Simulation summary

Stillinger-Weber (force field) predicts that Cd2Zn2SeTe3 (Fmm2) (remark: without LO-TO splitting) has an ω_max(Γ) of 293 cm⁻¹. MACE-MPA-0 (machine-learned potential) predicts that C15 PuNi2 (Fd-3m) (remark: without LO-TO splitting) has an ω_max(Γ) of 251 cm⁻¹. PET-OMat-S (machine-learned potential) predicts that Hf3Cr5 (Cmmm) (remark: without LO-TO splitting) has an ω_max(Γ) of 241 cm⁻¹. PET-OMat-S (machine-learned potential) predicts that Hf2Cu2SnSiAs2 (P-4m2) (remark: without LO-TO splitting) has an ω_max(Γ) of 293 cm⁻¹. PET-OMat-S (machine-learned potential) predicts that Ta4RuFe3 (P4/mmm) (remark: without LO-TO splitting) has an ω_max(Γ) of 217 cm⁻¹. DFT-PBEsol gives vacancy-ordered double perovskite Cs2PtCl6 (Fm-3m) (+1.6% uniaxial strain along [110]) (remark: without LO-TO splitting) an ω_max(Γ) of 334 cm⁻¹. In experiments on unstrained Cs2PtCl6 (Fm-3m), the highest zone-centre phonon is 335 cm⁻¹ (powder, Raman). rVV10 gives IrSnTe4 (P2/m) (remark: without LO-TO splitting) an ω_max(Γ) of 160 cm⁻¹. DFT-PBEsol predicts that carobbiite (KF) (remark: without LO-TO splitting) has an ω_max(Γ) of 181 cm⁻¹. In the lab, KF (Fm-3m) shows a highest zone-centre phonon of 185.8 cm⁻¹. PET-OMat-S (machine-learned potential) gives U2CoPtPb (Pmc21) (remark: without LO-TO splitting) an ω_max(Γ) of 149 cm⁻¹. PET-OMat-S (machine-learned potential) gives Sn3NbN (Pm-3m) (remark: without LO-TO splitting) an ω_max(Γ) of 252 cm⁻¹. DFT-HSE06 gives MgTi2C (R3m) (remark: without LO-TO splitting) an ω_max(Γ) of 653 cm⁻¹. DFT-r2SCAN gives NbCo2Fe (P4/mmm) (remark: not the ground state; doubtful: it relaxed to a cell whose proportions differ from the given one's by over 8%; without LO-TO splitting) an ω_max(Γ) of 278 cm⁻¹. MACE-MPA-0 (machine-learned potential) gives Mn2Fe3In3 (Pmmm) (remark: without LO-TO splitting) an ω_max(Γ) of 216 cm⁻¹. PET-OMat-S (machine-learned potential) predicts that TiNbSb (I4/mmm) (remark: without LO-TO splitting) has an ω_max(Γ) of 243 cm⁻¹. MACE-MPA-0 (machine-learned potential) gives Zn2GaPN4 (I-4) (remark: without LO-TO splitting) an ω_max(Γ) of 830 cm⁻¹. PET-MAD-S 1.6 (machine-learned potential) predicts that Hf4ZrC4 (I4/m) (remark: without LO-TO splitting) has an ω_max(Γ) of 637 cm⁻¹.